Bi₄MnFe₃O₁₂ (P1); HSE; atomic volume 14 Å³ per atom
BaCu₄O₄ (P4/nbm); r²SCAN; atomic volume 15 Å³ per atom
Na₂MgSiO₄ (Pc); r²SCAN; atomic volume 13 Å³ per atom; vs measured: volume = 12.65 Å³/atom (diffraction)
GdGaSn₂ (Cmcm); r²SCAN; atomic volume 25 Å³ per atom
AsSe₂ (C2); r2SCAN+rVV10; atomic volume 26 Å³ per atom
CsPO₂F₂ (cesium difluorophosphate) (Pnma); r²SCAN; atomic volume 19 Å³ per atom; vs measured: volume = 19.26 Å³/atom (diffraction)
Ag₃F₅ (C2/m); r²SCAN; atomic volume 15 Å³ per atom
LaGe (lanthanum monogermanide) (Pnma), no spin; r2SCAN+rVV10; atomic volume 27 Å³ per atom; vs measured: LaGe (Cmcm): volume = 26.46 Å³/atom (diffraction)
12R-Rb₂LiFeF₆ (R-3m); r2SCAN+U; atomic volume 14 Å³ per atom; vs measured: volume = 14.37 Å³/atom (diffraction)
LiCdSb (P6₃mc); r²SCAN; atomic volume 25 Å³ per atom
ScSeS (Pnma); r2SCAN+rVV10; atomic volume 23 Å³ per atom
NdCu₂Al (P6₃/mmc); r²SCAN; atomic volume 19 Å³ per atom
La₄Pd₃Sn₄ (R3); r²SCAN; atomic volume 27 Å³ per atom
Mg₂ZnS₃ (Cc); r²SCAN; atomic volume 22 Å³ per atom
LiPr₄Sn₈ (Pmm2); r²SCAN; atomic volume 28 Å³ per atom
NbCoB₂ (Pnma); r²SCAN; atomic volume 10 Å³ per atom; vs measured: volume = 9.72 Å³/atom (diffraction)
ZrIrSb (F-43m); r²SCAN; atomic volume 21 Å³ per atom
VRh8 (I4/mmm); r²SCAN; atomic volume 14 Å³ per atom
BCl₃ (trichloroborane) (P6₃/m); HSE06+D3; atomic volume 26 Å³ per atom; vs measured: volume = 26.21 Å³/atom (diffraction)
Dy2Ni2Al (Immm); r²SCAN; atomic volume 18 Å³ per atom
MgRuO₄ (Cmcm); r²SCAN; atomic volume 13 Å³ per atom
Th₄PS₃ (Pm-3m); r²SCAN; atomic volume 24 Å³ per atom
CaCuP (P6₃/mmc); r²SCAN; atomic volume 18 Å³ per atom
RhSn₃ (Cmce); r²SCAN; atomic volume 22 Å³ per atom